Calculated properties

Within HSE06, ZnAlAsS in R3m is found to have a calculated min. direct gap of 2.30 eV.
Within HSE06, beta-BiAsO4 is found to have a calculated min. direct gap of 4.58 eV, a calculated density of 7.62 g/cm³ and a decomposition energy (negative if stable) of 17 meV/atom. In the lab, BiAsO4 (I41/a) shows a density of 7.64 g/cm³ (tetrarooseveltite, scheelite type, from X-ray cell).
Cu2AlBTe4 in I-4 was studied in HSE06, where its calculated min. direct gap equals 2.14 eV.
ZB InAs was studied in HSE06, where its calculated min. direct gap equals 0.42 eV and its calculated Eg (with SOC) equals 0.30 eV. As measured, it has a band gap of 0.36 eV (sphalerite, at Γ).
Within HSE06, Sr3SiO5 in I4/mcm is found to have a calculated min. direct gap of 5.59 eV.
Within HSE06, Hg4BeTe5 in I-4 is found to have a calculated min. direct gap of 0.70 eV.
Within HSE06, CrZr3(P2O7)4 in P1 is found to have a calculated min. direct gap of 2.21 eV.
Within HSE06, scheelite-type ZrGeO4 is found to have a calculated min. direct gap of 5.96 eV.
Within HSE06, Pb4(CO3)I6·H2O in P21/m is found to have a calculated min. direct gap of 3.11 eV.
Within HSE06, cubic BaSnO3 in Pm-3m is found to have a calculated min. direct gap of 3.05 eV and a calculated density of 7.21 g/cm³. Experimentally, it has a smallest direct gap of 3.1 eV (cubic perovskite, single crystal, optical transmission) and a density of 7.24 g/cm³.
Within HSE06, Li2GeN2 in I-42d is found to have a calculated min. direct gap of 4.37 eV and a calculated Eg (with SOC) of 4.37 eV.
In3AlO6 in R-3 was studied in HSE06, where its calculated min. direct gap equals 3.53 eV and its calculated Eg (with SOC) equals 3.39 eV.
Within r²SCAN0, lime (CaO) is found to have a calculated min. direct gap of 6.86 eV, a calculated density of 3.41 g/cm³ and a decomposition energy (negative if stable) of -983 meV/atom. In the lab, CaO (Fm-3m) shows a smallest direct gap of 6.88 eV (NaCl type, single crystal, 2 K, direct gap at X point) and a density of 3.32 g/cm³ (theoretical density).
Sc2GeTe4 in C2/m was studied in HSE06, where its calculated min. direct gap equals 1.19 eV and its calculated Eg (with SOC) equals 0.57 eV.
Within HSE06, MgGa2Te4 in I-4 is found to have a calculated min. direct gap of 2.44 eV and a calculated Eg (with SOC) of 1.88 eV.
Within HSE06, Zn3(AsO4)2 in P21/c is found to have a calculated min. direct gap of 4.54 eV and a calculated Eg (with SOC) of 4.38 eV.